| compound | space group | system | measured | functional | remark | ω_max(Γ) [cm⁻¹] |
|---|---|---|---|---|---|---|
| orthorhombic AuLaSe2 | Pnnm | -1.5% biaxial strain parallel to (010) | - | PBEsol | without LO-TO splitting | 226 |
| monoclinic InMgTlI2Br4 | C2 | - | - | r²SCAN | without LO-TO splitting | 236 |
| cubic SnRu2Mn | Fm-3m | - | - | PBEsol | not the ground state; without LO-TO splitting | 227 |
| rhombohedral CuAgF6 | R-3 | -1.2% biaxial strain parallel to (11-20) | - | HSE06 | without LO-TO splitting | 563 |
| ScInSe2 | P63/mmc | +2% biaxial strain in the (0001) plane | - | HSE06 | without LO-TO splitting | 288 |
| cubic AlFe2Mo | Fm-3m | - | - | r²SCAN | not the ground state; doubtful; without LO-TO splitting | 333 |
| orthorhombic Ca2SrSSe2 | Immm | (001) in-plane biaxial strain of -3.6%, no out-of-plane cell relaxation | - | r²SCAN | without LO-TO splitting | 274 |
| zinc-blende HgSe | F-43m | -1.5% [111] uniaxial strain, lateral dimensions fixed | unstrained HgSe (F-43m): highest zone-centre phonon = 132 cm⁻¹ (far-infrared reflectivity) | PBEsol | without LO-TO splitting | 130 |
| cubic Sn2Co | Fm-3m | +1% biaxial strain parallel to (001) | - | PBEsol | without LO-TO splitting | 179 |
| SrHfN2 | P4/nmm | - | - | PBEsol | without LO-TO splitting | 733 |
| orthorhombic Ni2LaPO | Cmcm | - | - | HSE06 | without LO-TO splitting | 384 |
| orthorhombic Mo5Ta | Cmmm | -1% biaxial strain parallel to (001) | - | HSE06 | without LO-TO splitting | 299 |
| ScInZr2N4 | Cmmm | - | - | MACE-MPA-0 (machine-learned potential) | without LO-TO splitting | 435 |
| trigonal Ga3NPSb | P3m1 | P = 8 GPa | - | HSE06 | without LO-TO splitting | 623 |
| Ca2IrNiO6 | I4/m | - | - | SevenNet-0 (machine-learned potential) | without LO-TO splitting | 702 |
| cubic GaAgCa2 | Fm-3m | - | - | LDA | without LO-TO splitting | 203 |